First-principles data

Al4AgTi3 (P2/m, no. 10), W atom occupying a Ti lattice site (W_Ti) (next to 8 Al and 4 Ti), 8.33% W-doped
functional: HISS
D(E) averaged from about 0.4 eV below to about 0.4 eV above EF: 0.399 states/eV per atom

pyrochlore In2Si2O7
functional: DFT-r2SCAN
unit-cell edge length a: 9.432 Å
experiment: a = 9.413 Å (powder, X-ray diffraction)

rock-salt BaPo
functional: HSE12s
theoretical E_gap: 2.02 eV

Ga4Mn3 (R-3m, no. 166), neutral missing Ga atom (V_Ga) (11-fold site), supercell size: 28 atoms
functional: PBEsol+DMFT
maximum PM-phase persistent d-shell moment: 2.970 μ_B
largest instantaneous d-shell magnetic moment: 3.251 μ_B

MoVTe4 (P-3m1)
functional: DFT-r2SCAN
maximum local spin moment: 1.245 μ_B

Mo3WSe4Te4, neutral missing Te atom (V_Te) (site 2 of 4) in a sheet, supercell size: 72 atoms
functional: rMS-RPBEl
remark: doubtful
E_vac − E_VBM: 5.37 eV

PtCs3O4 (I4/mmm, no. 139), Se atom occupying an O lattice site (Se_O), sublattice concentration 1/16
functional: DFT-HSE06
remark: doubtful: the cells may differ in a second way, such as a distortion that only some of them made, so their differences needn't come from the stated change
substitution energy: 0.82 eV

CuAg2InP2O8 (C2/m)
functional: DFT-HSE06
E_f: -1.65 eV/atom

Zn2Cd2S3Se (R3m, no. 160)
functional: DFT-PBEsol
E_f: -0.68 eV/atom

Ta3W (P4/mmm), Mo substituting for W, 1 in 8
functional: PET-OMat-S (machine-learned potential)
substitution energy: -0.14 eV

SrRuO3 (R-3m)
functional: MS1
remark: doubtful: it includes the strain energy of another functional's geometry
E_f: -1.86 eV/atom

AlCaSi (I41md, no. 109), (110) slab, t_film = 13.4 Å
functional: rVV10
remark: doubtful: it includes the strain energy of another functional's geometry
specific surface energy: 0.97 J/m²